When intermetallic Co10NiPtAl4 (Imm2) (under uniaxial strain of -3% in the [100] direction) is calculated with DFT-PBEsol, the d_max from Ni to its first coordination shell is 2.567 Å and the average lateral strain is 1.035 %.

We ran PBEsol+DMFT on hafnium ruthenium nitride (Hf4RuN4) (I4/m) and found that its computed E_g is 0.0 eV.

When SrCuSeF (P4/nmm) (+1.5% biaxial strain in the (001) plane, other dimensions held) is calculated with DFT-PBEsol, the electron effective mass is 0.23 m0.

We ran DFT-HSE06 on Ti5Ir3 (Im-3m) and found that its ν (Hill average) is 0.350, its polycrystalline longitudinal elastic wave velocity v_l is 5.264 km/s, its polycrystalline shear wave velocity is 2.529 km/s and its Debye temperature Θ_D from the average sound velocity is 344.7 K.

When uranium iridium germanide (UIr2Ge2) (I4/mmm) ((001) in-plane biaxial strain of +2%) is calculated with PBEsol+SOC (remark: not the ground state; doubtful), the N(E) within ~0.2 eV of E_F is 1.419 states/eV per atom, the largest single-site spin moment (m_max) is 1.474 Bohr magnetons and the maximum absolute site-resolved orbital moment m_orb is 2.528 Bohr magnetons.

When ScAg2O4 (I41/a) is calculated with DFT-r2SCAN, the calculated density is 6.662 g cm⁻³, the mean nearest-neighbour (NN) spacing is 2.086 Å, the lattice parameter along the a axis is 5.744 Å, the unit-cell edge length c is 9.811 Å and the ⟨d⟩ from the Ag site to its 4 NNs is 2.075 Å.

We ran DFT-PBEsol on TiBi2Cu2O4SeS (Cmcm) and found that its E_f is -1.3 eV atom⁻¹.

We ran SCAN+rVV10 on Mn2MgSSe2 (Imm2) (remark: not the ground state) and found that its largest single-site spin moment (m_max) is 4.472 Bohr magnetons.

When PtCu (Cmmm) is calculated with DFT-r2SCAN, the mean atomic volume is 14 Å³/atom.

When Lu4SeS3 (Cmmm) is calculated with DFT-r2SCAN, the E_f is -2.0 eV atom⁻¹.

We ran DFT-PBEsol on iron nickel zinc phosphide (Fe2NiZnP) (P4/mmm) (remark: not the ground state) and found that its E_f is 0.2 eV atom⁻¹.

When CdZn2HgSe4 (I-4) is calculated with DFT-PBEsol, the computed E_g is 0.4 eV.

When rhombohedral CrLaO3 ((10-10) in-plane biaxial strain of +1.5%) is calculated with mBJ, the largest single-site spin moment (m_max) is 2.640 Bohr magnetons. Experiment gives unstrained CrLaO3 (Pnma) an ordered moment of 2.8 μB (for Cr, give or take 0.2).

When ZnPb3S3Se (R3m) is calculated with PET-OMat-S (machine-learned potential), the E_f is -0.5 eV atom⁻¹.

When Mn3Sn3Se2Te4 (P3m1) is calculated with SevenNet-0 (machine-learned potential) (remark: doubtful: it relaxed to a cell whose proportions differ from the given one's by over 8%), the mean atomic volume is 36 Å³/atom.

We ran DFT-PBEsol on Ga4As3Bi (P-43m) ([001]–[110] shear strain: +4.5%) (remark: doubtful: the k-mesh, or the interpolation on it, may be too coarse) and found that its ΔE vs. the undeformed cell is 6.262 meV/atom and its shearing stress is 1.874 GPa.

When Cd2Pb2SSe3 (P3m1) is calculated with DFT-HSE06, the computed E_g^dir is 2.096 eV.

We ran DFT-r2SCAN on Rb4ZnCdGeSn (Cm) (Cm order with 67% unlike pairs) and found that its calculated density is 3.835 g cm⁻³, its mean nearest-neighbour (NN) spacing is 3.132 Å, its lattice parameter along the a axis is 15.75 Å, its unit-cell parameter b is 11.19 Å, its unit-cell edge length c is 10.54 Å and its lattice parameter β (conventional cell) is 96.22 deg.

We ran rev-vdW-DF2 on barium iridium oxide (Ba2IrO4) (I4/mmm) (+2% equibiaxial strain in (001), other strain components zero) and found that its N(E) within ~0.2 eV of E_F is 0.610 states/eV per atom, its ΔE vs. the undeformed cell is 11.59 meV/atom and its mean in-plane stress σ_∥ (positive = tensile) is 5.459 GPa.

When SrHSeBr (P6_3mc) is calculated with DFT-PBEsol, the wavenumber of the lowest-lying optical phonon at the Brillouin zone centre (negative if imaginary) is 37.46 cm-1.

We ran DFT (LDA) on simple cubic As and found that its N(E) within ~0.2 eV of E_F is 0.399 states/eV per atom and its mean carrier speed at the Fermi energy is 16.75 10⁵ m/s.

We ran MACE-MPA-0 (machine-learned potential) on intermetallic PtPdNiGa (Pmmm) and found that its mean atomic volume is 14 Å³/atom.

When Zn3WN4 (I-42m) is calculated with OFR2, the computed E_g is 2.1 eV. When Zn3WN4 (Pmn21) is measured, the band gap is 4.0 eV (powder, diffuse reflectance).

When InOBr (Pmmn) (constrained to the TlOBr lattice) is calculated with G0W0+BSE, the 589 nm refractive index with excitonic contributions included is 2.131.